Within r²SCAN, LaScB2S6 (R-3) is found to have an enthalpy of formation of -1.36 eV/atom.
NiPO3 (R3m) was studied in RPBE (remark: doubtful: it includes the strain energy of another functional's geometry), where its enthalpy of formation equals -0.76 eV/atom.
B3AlN3As (P3m1) was studied in PBEsol+D3(BJ) (remark: doubtful: it includes the strain energy of another functional's geometry), where its enthalpy of formation equals -0.89 eV/atom.
Sn4PbGeS6 (C2/m) was studied in r²SCAN, where its enthalpy of formation equals -0.40 eV/atom.
KLaHf2O6 (Amm2) was studied in RPBE, where its enthalpy of formation equals -3.19 eV/atom.
MnAs (Pnma) was studied in PET-OMat-S (machine-learned potential), where its enthalpy of formation equals -0.29 eV/atom. In experiments on MnAs (P63/mmc), the formation enthalpy is -56.9 kJ/mol (298.15 K).
A two-dimensional structure of ReMoS4 was studied in PW91 (remark: doubtful: it includes the strain energy of another functional's geometry), where its enthalpy of formation equals -0.60 eV/atom.
Within AM05, chromium monosilicide (P6_3/mmc) is found to have an enthalpy of formation of 0.52 eV/atom. In experiments on CrSi (P213), the formation enthalpy is -15 kcal/mol (298 K).
Within MS2, Mg6SeSTe4 (C222) (remark: doubtful: it includes the strain energy of another functional's geometry) is found to have an enthalpy of formation of -1.09 eV/atom.
Within GGA-PBE, Sr2PbTiO6 (P4/mmm) is found to have an enthalpy of formation of -2.32 eV/atom.
Within PBE+U, Na2Ni3NbO8 (R-3m) is found to have an enthalpy of formation of -1.64 eV/atom.
Within SCAN, PtMo3Te8 (Pmm2) (remark: doubtful: it includes the strain energy of another functional's geometry) is found to have an enthalpy of formation of -0.16 eV/atom.
KScTi2O6 (Pmm2) was studied in GGA-PBE, where its enthalpy of formation equals -2.98 eV/atom.
Within rev-vdW-DF2, NbPtSe2Te2 (Pm) is found to have an enthalpy of formation of -0.39 eV/atom.
FeC2N2O2 (C2/m) was studied in r2SCAN+rVV10 (remark: doubtful: it includes the strain energy of another functional's geometry), where its enthalpy of formation equals -0.50 eV/atom.
beta-trisilicon tetranitride (P6_3/m) was studied in MACE-MPA-0+D3(BJ) (machine-learned potential), where its enthalpy of formation equals -1.29 eV/atom. As measured, it has a formation enthalpy of -828 kJ/mol (powder, 298.15 K, fluorine combustion calorimetry).
Within GGA-PBE, PdPtGeSi (Pm) is found to have an enthalpy of formation of -0.54 eV/atom.
TaNb5N6 (Pmm2) was studied in GGA-PBEsol, where its enthalpy of formation equals -1.36 eV/atom.
GaB2AsSb2 (P3m1) was studied in GGA-PBE, where its enthalpy of formation equals 0.34 eV/atom.
tantalum(V) oxide (I4/mmm) was studied in LDA (remark: doubtful: it includes the strain energy of another functional's geometry), where its enthalpy of formation equals -2.98 eV/atom. In the lab, Ta2O5 (phase not stated) shows a formation enthalpy of -2090 kJ/mol (298 K).
CdPbSi (P6_3/mmc) was studied in LDA (remark: doubtful: it includes the strain energy of another functional's geometry), where its enthalpy of formation equals 0.41 eV/atom.
Within PBE+D3, lithium formate monohydrate (LiCH3O3) (remark: doubtful: it includes the strain energy of another functional's geometry) is found to have an enthalpy of formation of -1.25 eV/atom.
Li4CuAsF3 (P6/mmm) was studied in PET-MAD-S 1.6 (machine-learned potential), where its enthalpy of formation equals -1.81 eV/atom.
caesium dibromochloride (P4/mmm) was studied in GGA-PBEsol, where its enthalpy of formation equals -1.14 eV/atom.
Within PET-MAD-S 1.6 (machine-learned potential), Ta2SnPbS4 (P-6m2) is found to have an enthalpy of formation of -1.00 eV/atom.
CSiO4 (P321) was studied in GGA-PBEsol, where its enthalpy of formation equals -1.67 eV/atom.
Within GGA-PBEsol, C3Si2 (R3m) is found to have an enthalpy of formation of 0.21 eV/atom.
TiWSi4 (Amm2) was studied in PW91 (remark: doubtful: it includes the strain energy of another functional's geometry), where its enthalpy of formation equals -0.17 eV/atom.
Within r²SCAN, RbAu5 (P6/mmm) is found to have an enthalpy of formation of -0.22 eV/atom.
Ta8C5 (R-3m) was studied in PET-MAD-S 1.6 (machine-learned potential), where its enthalpy of formation equals -0.72 eV/atom.
Within r²SCAN, NiFe (R-3m) (remark: doubtful: it includes the strain energy of another functional's geometry) is found to have an enthalpy of formation of 0.00 eV/atom.
Mg5Zn3Se6Te2 (P1) (P1 order with 50% unlike pairs) was studied in PET-MAD-S 1.6+D3(BJ) (machine-learned potential), where its enthalpy of formation equals -1.11 eV/atom.